1. hexagonal niobium tungsten vanadium sulfide (NbWV<sub>2</sub>S<sub>8</sub>) in P-6m2, ferromagnetic: PBE+D3(BJ) magnetic moment 0.2 Bohr magnetons per atom
2. cubic Mn-Rh-Pd-Sn compound MnRhPdSn in F-43m, P = 15 GPa: PBEsol magnetic moment 1.0 Bohr magnetons per atom
3. orthorhombic Pb<sub>2</sub>SbVO<sub>6</sub> in Pmm2: HSE06 magnetic moment 0.1 Bohr magnetons per atom
4. cubic perovskite RbNiF<sub>3</sub>, at the lattice parameters of KNiF<sub>3</sub>: PBE magnetic moment 0.0 Bohr magnetons per atom; vs experiment: unstrained RbNiF3 (6H, P63/mmc): saturation moment per atom 0.152 μB
5. trigonal Fe-Rh-In compound Fe<sub>2</sub>Rh<sub>3</sub>In in P-3m1, (11-20) biaxial strain, ε = -0.5%: PBEsol magnetic moment 1.4 Bohr magnetons per atom
6. hexagonal Ni<sub>2</sub>NBr in P-6m2, P = 10 GPa: PBEsol magnetic moment 0.1 Bohr magnetons per atom
7. orthorhombic iron cobalt boride (Fe<sub>3</sub>CoB<sub>4</sub>) in C222: PBE magnetic moment 0.5 Bohr magnetons per atom
8. orthorhombic tantalum niobium chromium nitride (TaNbCrN<sub>3</sub>) in Imm2: MS2 magnetic moment 0.4 Bohr magnetons per atom
9. Mn6ZnGeC2 in P4/mmm: PBE magnetic moment 0.8 Bohr magnetons per atom
10. cubic manganese tin carbide (Mn<sub>3</sub>SnC) in Pm-3m, (001) biaxial strain, ε = -1%: PBE magnetic moment 0.6 Bohr magnetons per atom; vs experiment: unstrained Mn3SnC (cubic antiperovskite, Pm-3m): saturation moment per atom 0.234 μB (powder, 5 K, SQUID magnetization)
11. tetragonal nickel aluminum germanide (Ni<sub>9</sub>Al<sub>2</sub>Ge) in P4/mmm, (100) biaxial strain, ε = +2.25%: PBEsol (remark: doubtful) magnetic moment 0.1 Bohr magnetons per atom
12. Li2MnCoAs2 in P-4m2, +1.2% biaxial strain in the (001) plane: PBE (remark: doubtful) magnetic moment 0.3 Bohr magnetons per atom
13. PdNi3 in Cmmm: LDA magnetic moment 0.5 Bohr magnetons per atom; vs experiment: Ni0.75Pd0.25 (alloy, Fm-3m): saturation moment per atom 0.59 μB
14. rhombohedral calcium manganese oxide (CaMn<sub>4</sub>O<sub>8</sub>) in R-3m, (0001) plane strained biaxially by +1%, remaining dimensions unchanged: PW91 magnetic moment 0.8 Bohr magnetons per atom
15. SmPd2Ga2 in I4/mmm, #139, under biaxial strain of +2% in the (110) plane: LDA magnetic moment 1.2 Bohr magnetons per atom
16. tetragonal Co-Cu-Al compound CoCuAl<sub>2</sub> in P4/mmm: PBE magnetic moment 0.1 Bohr magnetons per atom
17. L10 NiFe in P4/mmm, +1.5% biaxial strain in the (100) plane: PBE magnetic moment 1.6 Bohr magnetons per atom; vs experiment: unstrained NiFe (alloy, Fm-3m): saturation moment per atom 1.64 μB (magnetic induction)
18. tetragonal rubidium nickel iron oxide (Rb<sub>5</sub>Ni<sub>2</sub>FeO<sub>6</sub>) in I-42d: r2SCAN magnetic moment 0.1 Bohr magnetons per atom
19. monoclinic lithium chromium cobalt oxide (Li<sub>3</sub>Cr<sub>3</sub>CoO<sub>8</sub>) in C2/m: r2SCAN magnetic moment 0.1 Bohr magnetons per atom
20. B2 CoFe in Pm-3m: WC magnetic moment 2.3 Bohr magnetons per atom; vs experiment: saturation moment per atom 2.5 μB (ordered CsCl type, 298 K, atomically ordered, approximate value)
21. hcp Ni in P63/mmc: PW91 magnetic moment 0.6 Bohr magnetons per atom; vs experiment: Ni (Fm-3m): saturation moment per atom 0.6 μB (bulk value)
22. hexagonal FeGe in P6/mmm, AFM, alternating (0001) planes: r2SCAN magnetic moment 0.0 Bohr magnetons per atom; vs experiment: FeGe (cubic B20, P213): saturation moment per atom 0.5 μB
23. tetragonal Pr-Al-Sn compound PrAlSn in I4<sub>1</sub>md: rSCAN magnetic moment 0.8 Bohr magnetons per atom
24. orthorhombic molybdenum iron germanide (Mo<sub>3</sub>Fe<sub>3</sub>Ge<sub>2</sub>) in Pmmm, under uniaxial strain of -4.5% in the [100] direction: LDA (remark: doubtful) magnetic moment 0.4 Bohr magnetons per atom